First-principles data

strontium disilicide (R-3m, #166) by DFT (PBEsol) -> formation energy -0.35 eV per atom [experiment: SrSi2 (I41/amd): formation enthalpy -120.9 kJ/mol, or -0.4177 eV/atom (298 K, Knudsen effusion mass spectrometry and weight loss)]
Ca2NiWO6 (I4/m, #87) by DFT (PBE) -> formation energy -2.30 eV per atom
CaPbTi2O6 (P4mm, #99) by DFT (PBEsol) -> formation energy -2.82 eV per atom
AuSn8Sb (C222, #21) by vdW-DF-cx (remark: doubtful: it includes the strain energy of another functional's geometry) -> formation energy -0.01 eV per atom
CdGeCS (Pmm2, #25) by DFT (PBE) -> formation energy 0.30 eV per atom
Sc4InN5 (I4/mmm, #139) by SCAN (remark: doubtful: it includes the strain energy of another functional's geometry) -> formation energy -1.74 eV per atom
TiCrCN (R3m) by SevenNet-0 (machine-learned potential) (remark: not the ground state) -> formation energy -0.79 eV per atom
TaNb3CO3 (R3m) by DFT (PBEsol) (remark: doubtful: it includes the strain energy of another functional's geometry) -> formation energy -1.40 eV per atom
Sc3TaO7 (C2221, #20) by r²SCAN+rVV10 (remark: doubtful: it includes the strain energy of another functional's geometry) -> formation energy -3.65 eV per atom
LaLuSc2O6 (Pm, #6) by SevenNet-0+D3(BJ) (machine-learned potential) -> formation energy -3.57 eV per atom
Co3VAsO8 (C2/m, #12) by PBE+U -> formation energy -1.74 eV per atom
KAg2PS4 (I-42m, #121) by MACE-MPA-0 (machine-learned potential) -> formation energy -0.49 eV per atom
SiGe (I-4m2, #119) by DFT (PBEsol) -> formation energy 0.23 eV per atom
GdIr4Ge12 (Im-3, #204) by PBE+U -> formation energy -0.20 eV per atom
Au2Ga2SbBi3 (Pm, #6) by DFT (PBEsol) -> formation energy 0.00 eV per atom
lanthanum orthoantimonate (Cmc21, #36) by SevenNet-l3i5 (machine-learned potential) -> formation energy -2.35 eV per atom
Ge2SbInTe5 (P3m1) by DFT-LDA -> formation energy -0.14 eV per atom
Pt2ZnAg (P4/mmm, #123) by MACE-MPA-0 (machine-learned potential) -> formation energy -0.24 eV per atom
ZnSnCu2O4 (I4mm, #107) by DFT (PBE) (remark: doubtful: it includes the strain energy of another functional's geometry) -> formation energy -0.82 eV per atom
Pb3HfTi2O9 (Cmmm, #65) by BLYP -> formation energy -2.54 eV per atom
Ge4S2SeTe (I-4m2) by DFT (PBE) -> formation energy -0.12 eV per atom
In2B2P3As (Pm, #6) by DFT (PBEsol) -> formation energy 0.22 eV per atom
In3GaP4 (R3m, #160) by DFT (PBEsol) (remark: doubtful: it includes the strain energy of another functional's geometry) -> formation energy -0.22 eV per atom
LuTbFe4 (F-43m, #216) by PET-OMat-S (machine-learned potential) -> formation energy -0.11 eV per atom